Crystal & Space group & System & Method & Remark & Result & experiment \\
\hline
monoclinic Ag$_{4}$CuInSn$_{2}$ & Pm, #6 & -3% biaxial strain parallel to (010), zero out-of-plane strain & DFT (r2SCAN) & doubtful & E(ε) − E(0) 19.72 meV atom⁻¹ & - \\
cubic PbNbO$_{3}$ & Pm$\bar{3}$m, #221 & in the PbTiO$_{3}$ lattice & TPSS & - & average DOS within approximately ±0.2 eV of the Fermi level 0.366 states/eV per atom & - \\
SnGe3 & P3m1 & - & SevenNet-l3i5 (machine-learned potential) & - & formation energy per atom 0.0 eV atom⁻¹ & - \\
orthorhombic WMoCo$_{2}$Al$_{4}$ & Pmm2, #25 & (001) biaxial strain, ε = +1% & DFT (PBE) & not the ground state & distance from cobalt to the furthest atom in its first coordination sphere 2.925 angstrom; out-of-plane strain normal to (001) -1.001 % & - \\
InAlO3 & R3c & on the lattice of GaAlO3 & DFT (PBE) & - & lowest optical phonon frequency at Γ (imaginary shown as negative) 152.4 cm-1 & - \\
cubic tungstia & - & [001] axis strained by +2%, remaining dimensions unchanged & MACE-MPA-0 (machine-learned potential) & - & E(ε) − E(0) 9.073 meV atom⁻¹; uniaxial stress (tension positive) 9.800 GPa & - \\
Sn3As4 & P63/m & - & DFT (LDA) & - & formation energy per atom 0.2 eV atom⁻¹ & - \\
rhombohedral ZnSiN$_{2}$ (zinc silicon nitride) & R3m, #160 & - & GW (G0W0 from PBE) & - & computed band-gap energy 1.8 eV & - \\
monoclinic ZnGa$_{6}$SiN$_{8}$ & Pm, #6 & 12 GPa & DFT (PBEsol) & - & lattice parameter a 5.402 angstrom; lattice constant b 3.081 angstrom; lattice parameter c 10.10 angstrom; theoretical density 6.163 g/cm^3; average nearest-neighbor distance 1.852 angstrom; distance from nitrogen to the closest atom in its first coordination shell 1.699 angstrom & - \\
BaAl2TiO6 & R32 & - & DFT (PBEsol) & - & average volume per atom 11 Å³/atom & - \\
rhombohedral La$_{2}$NP & R$\bar{3}$m, #166 & (0001) biaxial strain, ε = -0.5% & DFT (PBE) & doubtful & average DOS within approximately ±0.2 eV of the Fermi level 0.115 states/eV per atom & - \\
tetragonal PbSnTi$_{2}$O$_{6}$ & P4/mmm, #123 & - & DFT (PBEsol) & - & theoretical density 7.181 g/cm^3; average nearest-neighbor distance 2.114 angstrom; lattice parameter a 3.912 angstrom; lattice parameter c 7.822 angstrom; mean distance between the titanium site and the 6 closest atoms 1.956 angstrom & - \\
WMoS$_{4}$ & - & isolated sheet, ε$_{biax}$ = -1% in plane & DFT (PBEsol) & - & computed lowest direct band-gap energy E$_{dir}$ 1.812 eV & - \\
rhombohedral Al$_{5}$P$_{3}$As$_{2}$ & R3m, #160 & - & DFT (PBE) & - & lowest optical phonon frequency at Γ (imaginary shown as negative) 60.34 cm-1 & - \\
Ba3HfTi2O9 & Amm2 & - & WC & - & computed band-gap energy 2.6 eV & - \\
rhombohedral RuCo$_{2}$IrSi$_{8}$ & R3m, #160 & - & WC & - & average DOS within approximately ±0.4 eV of the Fermi level 0.378 states/eV per atom & - \\
orthorhombic Mg$_{6}$CdZnSe$_{8}$ & Cmmm, #65 & (100) biaxial strain, ε = +0.5% & DFT (LDA) & - & average volume per atom 20 Å³/atom & - \\
Cu2PtV2O7 & Imma & - & PBE+U & - & computed k-mesh bandgap (can be wider than the actual bandgap, values under 0.1 eV given as 0) 0.23 eV & - \\
tetragonal Ba$_{2}$ZrTiO$_{6}$ & P4/mmm, #123 & +1.6% uniaxial deformation along [001] & DFT (r2SCAN) & - & computed band-gap energy 2.6 eV & unstrained Ba2ZrTiO6 (alloy, Pm-3m): band gap = 3.3 eV (diffuse reflectance) \\
trigonal Cd$_{2}$SSe & P3m1, #156 & +1% uniaxial deformation along [0001] & DFT (PBEsol) & - & E(ε) − E(0) 0.479 meV atom⁻¹; uniaxial stress (tension positive) 0.651 GPa & - \\
tetragonal SnSiO$_{4}$ & I4$_{1}$/amd, #141 & - & hybrid DFT (HSE06) & - & computed lowest direct band-gap energy E$_{dir}$ 4.136 eV & - \\
Zr3CN & R-3 & -1% biaxial strain in the (0001) plane & PET-OMat-S (machine-learned potential) & - & average volume per atom 15 Å³/atom & - \\
GaSb (gallium(III) antimonide) & - & - & DFT (r2SCAN) & - & average volume per atom 29 Å³/atom & - \\
γ-TiFeH$_{2}$ & Cmmm, #65 & (001) biaxial strain, ε = -2.4% & CHGNet 0.3.0 (machine-learned potential) & - & average volume per atom 7 Å³/atom & unstrained TiFeH2 (P2/m): volume = 7.78 Å³/atom (diffraction) \\
trigonal K$_{2}$Mn$_{2}$Ge$_{2}$O$_{7}$ & P$\bar{3}$1m, #162 & - & PBE+U & - & lattice parameter a 5.407 angstrom; lattice parameter c 6.979 angstrom & - \\
InAlPAs & P3m1 & -1.6% biaxial strain in the (0001) plane & GFN1-xTB (tight binding) & - & average volume per atom 23 Å³/atom & - \\
γ′-Fe$_{4}$C & - & - & DFT (PBE) & - & theoretical density 7.353 g/cm^3; average nearest-neighbor distance 2.036 angstrom; lattice parameter a 3.760 angstrom; mean distance between the Fe site and its first-shell neighbors 2.399 angstrom & - \\
hexagonal Ti$_{12}$BCSi$_{4}$ & P$\bar{6}$2m, #189 & (0001) biaxial strain, ε = -0.8% & DFT (PBE) & - & lattice parameter a 6.704 angstrom; lattice parameter c 6.619 angstrom; theoretical density 4.574 g/cm^3; average nearest-neighbor distance 2.472 angstrom; distance from silicon to the closest atom in its first coordination shell 2.618 angstrom; distance from silicon to the furthest atom in its first coordination sphere 2.640 angstrom & - \\
monoclinic GeSi$_{3}$O$_{8}$ & C2/m, #12 & +1% uniaxial deformation along [001] & DFT (PBEsol) & - & average volume per atom 8 Å³/atom & - \\
epsilon-Ti2N & P42/mnm & +1% biaxial strain in the (001) plane & PET-OMat-S (machine-learned potential) & - & average volume per atom 13 Å³/atom & unstrained Ti2N (P42/mnm): volume = 12.37 Å³/atom (diffraction) \\
rhombohedral V$_{3}$MoO$_{6}$ & R3, #146 & (0001) biaxial strain, ε = +2.4% & DFT (r2SCAN) & doubtful: the cells may be in different spin or electronic states, so their differences needn't come from the stated change & average DOS within approximately ±0.2 eV of the Fermi level 0.705 states/eV per atom; spin polarization around the Fermi energy 38.10 %; maximum local spin moment 1.878 μ_B; E(ε) − E(0) 68.15 meV atom⁻¹ & - \\
orthorhombic Cd$_{2}$SbTaAs$_{4}$ & Pmm2, #25 & - & MACE-MPA-0 (machine-learned potential) & - & formation energy per atom 0.0 eV atom⁻¹ & - \\